Computed values

When orthorhombic InIrS (Pmn2₁) is calculated with r2SCAN, the volume is 18 A^3/atom.

We ran an optimally tuned hybrid with spin-orbit coupling on orthorhombic Sr₂SiS₄ (Ama2) and found that its calculated bandgap is 5.3 eV. When Sr2SiS4 (P21/m) is measured, the optical gap is 4.35 eV (roughly, the onset of absorption, at an unstated temperature, by diffuse reflectance, on a powder).

When trigonal Eu₃Be₄Si₂As₂ (P3̄m1) is calculated with r2SCAN+rVV10 (remark: the magnetic order is undecided), the largest atomic magnetic moment is 6.74 μ_B, the volume magnetization μ_0M is 1.18 T, the abs((N_↑ − N_↓)/(N_↑ + N_↓)) at E_F is 95 % and the energy of the lowest non-ferromagnetic order relative to the ferromagnetic state is 3 meV per magnetic atom.

When orthorhombic AcCrS₃ (Pnma) is calculated with r2SCAN, the formation energy is -1.8 eV per atom.

We ran PBE on monoclinic chromium(II) fluoride (CrF₂) (C2/m) and found that its volume is 14 A^3/atom. As measured, CrF2 (P21/c) has a volume of 12.96 Å³/atom (diffraction).

When triclinic (SOCl₂)(PO₂Cl₃) (P1) is calculated with r2SCAN+rVV10, the volume is 22 A^3/atom.

We ran r2SCAN+rVV10 on monoclinic yttrium pentaphosphide (YP₅) (P2₁/m) and found that its net magnetic moment μ is 0.0 Bohr magnetons per atom.

When triclinic Li₃AsF₆ (P1) is calculated with r2SCAN, the net magnetic moment μ is 0.0 Bohr magnetons per atom.

We ran LDA on hexagonal Mg₃Ir(CN)₃ (P6₃/m) and found that its formation energy is -0.2 eV per atom.

When cubic LuIr₂Al (Fm3̄m) is calculated with r2SCAN, the volume is 16 A^3/atom.

When Na2GeSe3 (Cc) is calculated with r2SCAN+rVV10, the net magnetic moment μ is 0.0 Bohr magnetons per atom.

When MgNiCrO4 (Imma) is calculated with r2SCAN, the volume is 10 A^3/atom.